DFT results

Q: What does PBE give for rock salt scandium nitride in Fm-3m, #225?
A: The K_0 is 199 GPa.
Experimentally, ScN (Fm-3m) has a bulk modulus of 221 GPa (powder, synchrotron XRD in a diamond anvil cell to 53.9 GPa).

Task: estimate the PBEsol result for SrCaSbI in Pmmm, #47.
Answer: K_0 31 GPa